First-principles data

SmB5P [P4mm], +3.6% uniaxial strain along [001], other dimensions held by SevenNet-0 (machine-learned potential) → energy relative to the unstrained structure 2.028 meV per atom, applied uniaxial stress (σ > 0 for tension) 1.986 GPa
Lu1 O4 Ta1 [#115] by PBE → directional harmonic mean hole mass ⟨1/mh*⟩⁻¹ 1.422 m_0
Al2SeS [P-6m2], -1.6% biaxial strain in the (0001) plane by PBE+D3(BJ) → volume 22 Å3/atom
ZrS2 [Fm-3m] by GFN1-xTB (tight binding) → elastic stiffness constant C44 19.30 GPa, Poisson's ratio (Hill) 0.338, longitudinal wave velocity of the polycrystalline aggregate 5.309 km s⁻¹, polycrystalline shear wave velocity 2.627 km s⁻¹, ΘD (elastic) 321.2 K
Ge1 Mg2 O6 Ti1 [#146], -0.8% [0001] uniaxial strain by LDA → directional harmonic mean hole mass ⟨1/mh*⟩⁻¹ 1.596 m_0
Mg4Ni6SbO12 [P1] by PBE+U → unit cell dimension a 7.764 Å, b 7.781 Å, cell parameter along the c axis 7.872 Å
Au by PBEsol → volume 17 Å3/atom [experiment: volume = 16.88 Å³/atom (293 K, diffraction)]
In3P2As [Imm2] by GFN1-xTB (tight binding) (remark: without LO-TO splitting) → ω_max(Γ) 340 cm-1
La1 Na1 O6 Sn2 [#123] by LAK → computed minimum direct band gap 3.447 eV
Mo1 S8 W1 Zr2 [#156], +1.5% [11̄00] uniaxial strain by GFN1-xTB (tight binding) (remark: doubtful: it relaxed to a cell whose proportions differ from the given one's by over 8%) → energy relative to the unstrained structure 1.500 meV per atom, applied uniaxial stress (σ > 0 for tension) 1.657 GPa
Al3 La2 O9 Y1 [#65], (001)-plane biaxial strain: +1.6% by SevenNet-0 (machine-learned potential) → volume 11 Å3/atom
N2 V1 W1 [#44], -1% [100] uniaxial strain by PBEsol → electronic density of states near the Fermi level (within about 0.2 eV) 0.487 states/eV per atom, ⟨vF⟩ 4.202 10⁵ m/s, energy relative to the unstrained structure 1.874 meV per atom, applied uniaxial stress (σ > 0 for tension) -6.629 GPa